Formula & Space group & System & experiment & Functional & Remark & Volume [Å³/atom] \\
\hline
Zn6AuNi5 & Pmmm & -1% uniaxial strain along [100] & - & PET-OMat-S (machine-learned potential) & - & 12.7 \\
rutile TiO2 & P42/mnm & - & volume 10.41 Å³/atom (diffraction) & DFT-r2SCAN & - & 10.4 \\
ordered Ga0.5Al0.5Sb & P-4m2 & - & - & DFT-PBE & - & 30.1 \\
PtRuW2 & Pmm2 & - & - & DFT-PBEsol & - & 14.8 \\
AuPt & R-3m & - & - & DFT-r2SCAN & - & 16.3 \\
NaCl-type SnSe & - & - & volume 27.27 Å³/atom (diffraction) & DFT-PBE & - & 28.5 \\
LiNiGaCl6 & P-31c & - & - & DFT-r2SCAN & not the ground state & 19.2 \\
ordered Hf0.5Zr0.5S2 & R-3m & - & - & DFT-r2SCAN & - & 19.4 \\
tetragonal SnK2Cl6 & - & +1.2% biaxial strain in the (001) plane & unstrained SnK2Cl6 (P4/mnc): volume 27.61 Å³/atom (diffraction) & DFT-PBE & - & 30.8 \\
TiMo2CrB4 & Amm2 & -1% biaxial strain in the (100) plane & - & DFT-PBE & - & 9.7 \\
MoSTe & P6_3mc & - & - & PBE+D3(BJ) & - & 20.3 \\
TaNb3Bi4 & Pmm2 & at 3 GPa & - & MS2 & - & 21.9 \\